Computed values

crystal  symmetry  system  experimental value  method  remark  result
hexagonal ordered Sn$_{0.25}$Ge$_{0.75}$  #187  -  -  LDA  doubtful: it includes the strain energy of another functional's geometry  formation energy 0.1 eV atom⁻¹
Hg6Si2O7  -  sheet, -2.4% uniaxial strain along a shortest lattice vector  -  PBE  -  E$_{vac}$ − E$_{CBM}$ 3.6 eV
hexagonal PbGe$_{2}$  #187  -  -  RPBE  doubtful: it includes the strain energy of another functional's geometry  formation energy 0.2 eV atom⁻¹
rhombohedral cobalt aluminide  #166  -  -  PBEsol  -  DOS within ~0.2 eV of E$_{F}$ 0.894 states/eV per atom; avg. Fermi velocity v$_{F}$ 3.467 10⁵ m/s; electron spin polarization in an energy window around E$_{F}$ -26.82 %; largest atomic spin magnetic moment 0.639 μ_B
hexagonal W$_{3}$NbS$_{8}$  #187  (0001)-plane biaxial strain: +1.2%  -  PBE+D3(BJ)  -  strain energy E$_{s}$ 4.223 meV/atom; ⟨σ$_{∥}$⟩ (tension positive) 3.286 GPa
CeZn5  P6/mmm  -1.2% biaxial strain in the (11-20) plane  -  RPBE+D3  -  largest atomic spin magnetic moment 0.651 μ_B
orthorhombic Zr$_{2}$PbBaO$_{6}$  #25  ε_[001] = -0.5%, uniaxial  -  PET-OMat-S (machine-learned potential)  -  mean atomic volume 15 Å^3/atom
CrTaC2  P4/mmm  -  -  MACE-MPA-0 (machine-learned potential)  without LO-TO splitting  top zone-centre optical mode 507 cm⁻¹
cubic PtMnAs  #216  spin-paired calculation  -  PBE  doubtful: it includes the strain energy of another functional's geometry  total energy relative to the ferromagnetically initialized calculation 1954 meV per Mn atom
Pb2Zr2N3I3  Pmm2  -  -  r2SCAN  doubtful: it includes the strain energy of another functional's geometry  formation energy -0.5 eV atom⁻¹
HfSiO4  Cmmm  -  -  PW91  -  hole eff. mass (directional harmonic avg.) 1.747 m0
tetragonal SnIn$_{4}$Ag$_{2}$  #107  -  -  SevenNet-0 (machine-learned potential)  without LO-TO splitting  top zone-centre optical mode 105 cm⁻¹
ZrHfS$_{2}$Se$_{2}$  -  freestanding sheet, biaxial strain ε$_{∥}$ = +1.5%  -  PBE0@PBE  -  computed band-gap energy 2.5 eV
L10 FeNi  P4/mmm  -  FeNi (alloy, Fm-3m): saturation moment per atom = 1.64 μB (magnetic induction)  PBE  -  magnetization M 1.6 μ_B/atom
hexagonal Ru$_{6}$LiP$_{4}$  #187  -  -  PBE  without LO-TO splitting  top zone-centre optical mode 420 cm⁻¹
rhombohedral ordered CdS$_{0.2}$Se$_{0.8}$  #160  (001)-plane biaxial strain: +2%  -  PBEsol  -  unit-cell parameter a 4.354 Å; unit-cell edge length c 51.39 Å; density ρ 5.373 g/cc; mean nearest-neighbor separation 2.617 Å; minimum first-shell distance around S 2.535 Å; distance from sulfur to the furthest atom in its first coordination sphere 2.602 Å